Calculated properties

At the HSE06+D3(BJ) level, TaReS₃Se (space group P3m1, No. 156) shows an E_form of -0.77 eV/atom.
According to MS2, BaSrZnAg (space group F-43m) has an E_form of -0.11 eV/atom.
At the PET-OMAD-S (machine-learned potential) level, InAl4GaN6 (space group Cm) shows an E_form of -1.09 eV/atom.
According to PET-OMat-S (machine-learned potential), Ti₃RuPt₂Fe₃Al₃ (space group Imm2, No. 44) has an E_form of -0.73 eV/atom.
According to PET-OMat-S (machine-learned potential), CdInSbTe (space group R3m) has an E_form of -0.27 eV/atom.
At the AM05 level, CoPt₃Si₈ (space group Pm3̄m, No. 221) shows an E_form of -0.56 eV/atom.
According to GGA-PBEsol, SrNiSO6 (space group P312) has an E_form of -1.56 eV/atom.
At the DFT-LDA level, ScAgSe₂ (space group C2/m, No. 12) (remark: doubtful: it includes the strain energy of another functional's geometry) shows an E_form of -1.07 eV/atom.
According to TM, LaYGaSn (space group Amm2, No. 38) has an E_form of -0.81 eV/atom.
At the DFT-LDA level, β-PtAl shows an E_form of -0.96 eV/atom. In the lab, PtAl (P213) shows a formation enthalpy of -199.9 kJ/mol, or -1.036 eV/atom (quoted from the de Boer and Pretorius compilations).
According to GGA-PBEsol, ZrTiZn4 (space group Pmmm) has an E_form of -0.24 eV/atom.
At the PET-MAD-S 1.6 (machine-learned potential) level, SrPd2Au4 (space group I4/mmm) shows an E_form of -0.43 eV/atom.
At the AM05 level, MgAuAgIn (space group F-43m) shows an E_form of -0.30 eV/atom.
At the HSE level, Y3AlN (space group Pm-3m) (remark: doubtful: it includes the strain energy of another functional's geometry) shows an E_form of -1.06 eV/atom.
At the mBEEF level, Hf2SnS6 (space group P-3m1) (remark: doubtful: it includes the strain energy of another functional's geometry) shows an E_form of -1.28 eV/atom.
According to rev-vdW-DF2, ordered MoGe₀.₂₅Sn₀.₇₅ (space group P6̄m2, No. 187) (remark: doubtful: it includes the strain energy of another functional's geometry) has an E_form of 0.26 eV/atom.
According to HSE, Ta₂O₃ (space group C2/c, No. 15) (remark: doubtful: it includes the strain energy of another functional's geometry) has an E_form of -2.30 eV/atom.
According to GGA-PBEsol, ordered In₀.₅Sc₀.₅BN₂ (space group I4̄2m, No. 121) has an E_form of -0.52 eV/atom.
According to DFT-LDA, Rb3K2AgBiSb (space group R3m) has an E_form of -0.42 eV/atom.
According to HSE, TaRhNiMn (space group I4̄m2, No. 119) (remark: doubtful: it relaxed to a cell whose proportions differ from the given one's by over 8%) has an E_form of -0.39 eV/atom.
According to LAK, CaMgBiI (space group R3̄m, No. 166) (remark: doubtful: it includes the strain energy of another functional's geometry) has an E_form of -1.02 eV/atom.
According to GGA-PBEsol, SrIr₃B₂ (space group P6/mmm, No. 191) has an E_form of -0.50 eV/atom.
At the HSE level, LiLaCoAl₂ (space group P4/mmm, No. 123) (remark: doubtful: it includes the strain energy of another functional's geometry) shows an E_form of -0.24 eV/atom.
According to GGA-PBEsol, ordered BeSiP₁.₅Sb₀.₅ (space group C2, No. 5) has an E_form of -0.22 eV/atom.